As measured, Cd0.6Mg0.4Te (alloy, F-43m) has a band gap of 2.35 eV (film, 5 K).
Task: estimate the HISS result for the (100) surface plane of Cd3Mg2Te5 [Imm2] (9.2 Å thick layer).
Answer: calculated bandgap energy 3.0 eV